Computed values

With HSE06, with r2SCAN's spin-orbit correction, we obtain for chalcopyrite GaCuSe2 a computed band gap in the cell of 1.34 eV. In experiments on it, the band gap is 1.68 eV (bulk).
Calculations on KSr(CO3)F (P-6m2) with HSE yield a computed band gap of 5.91 eV. Experiment gives it an optical gap of 6.36 eV (single crystal, UV transmission cut-off wavelength).
Calculations on ordered Zr0.75Ti0.25O2 (I-42m) with DD-r2SCANH with spin-orbit coupling yield an excess of the least direct gap over the band gap by DD-r2SCANH of 0.10 eV.
With r²SCAN, we obtain for Ba4Ta4O11 (P4/mmm) a net magnetic moment of 0.00 μB/atom.
With r²SCAN, we obtain for PbAl2Sb2O7 (R32) a formation energy of -2.14 eV/atom.
Calculations on Mn6Si2B (P-62m) with r²SCAN yield a computed band gap of 0.00 eV.
With HSE, we obtain for InPS4 (I-4) a net magnetic moment of 0.00 μB/atom.
Calculations on Li2VSiO5 (P4/nmm) with r2SCAN+U yield a formation energy of -2.72 eV/atom.
With GGA-PBEsol, we obtain for TaGe2 (P6_222) a shear modulus of 116 GPa and a Young's modulus of 283 GPa.
Calculations on rutile CoF2 with the RPA on the spins' coupling (on r2SCAN+U's orbitals) yield a lead of parallel spins by the RPA of -8 meV per magnetic atom and a coupling across one anion by the RPA of -1.0 meV.
Calculations on Ta2FeO6 (P4_2/mnm) with r²SCAN yield a volume of 11.5 Å³/atom. Experimentally, Ta2FeO6 (P42/mnm) has a volume of 11.52 Å³/atom (diffraction).
With r2SCAN+rVV10, we obtain for the ZnBeSi2P4 (211) surface (I-4) a surface energy of 1.31 J/m2.
With r²SCAN, we obtain for Fe2Ge3 (R-3c) a density of 7.04 g/cm³, an energy above competing phases of 243 meV/atom, a cohesive energy of 3.99 eV/atom and a states at Fermi level of 0.70 per eV per atom.
Calculations on BaNb2O11P2 (R-3m) with HSE yield a computed least direct gap of 3.51 eV. When it is measured, the band gap is 3.55 eV (powder, UV/Vis spectroscopy).
Calculations on NbPS (Immm) (compare: mixture) with BEEF-vdW against the same mixture relaxed again yield an energy in BEEF-vdW above the mixture of its competing phases of 58 meV per atom.
Calculations on CdGeN2 (Pna2_1) with DD-r2SCANH with spin-orbit coupling yield a computed band gap of 2.61 eV.